Simulation summary

* Na₃ZnF₆ (C2/m): PET-MAD-S 1.6 (machine-learned potential) bulk modulus K 52 GPa
* IrPtGe (F-43m): PBEsol bulk modulus K 235 GPa
* W2IrCuAl2 (F222): PET-OMAD-S (machine-learned potential) bulk modulus K 216 GPa
* Al3BN2P2 (P-4m2): MACE-MPA-0 (machine-learned potential) bulk modulus K 126 GPa
* YIr2GeP (I4mm): PBEsol bulk modulus K 185 GPa
* MoIn₄ (Im-3m): HSE06 bulk modulus K 79 GPa
* Mg₂TiGeO₆ (C2/m): SevenNet-l3i5 (machine-learned potential) bulk modulus K 155 GPa
* cubic CdS (F-43m): AFQMC bulk modulus K 65 GPa [experiment: CdS (P63mc): bulk modulus 62 GPa]
* hcp Ca (P63/mmc): r²SCAN bulk modulus K 18 GPa [experiment: Ca (Fm-3m): bulk modulus 17.6 GPa]
* ZrNiCu₄ (F-43m): PBEsol bulk modulus K 170 GPa
* LaAu2ZnGe (I-4m2): PBEsol bulk modulus K 104 GPa
* MgYCu₂ (Fm-3m): HISS bulk modulus K 68 GPa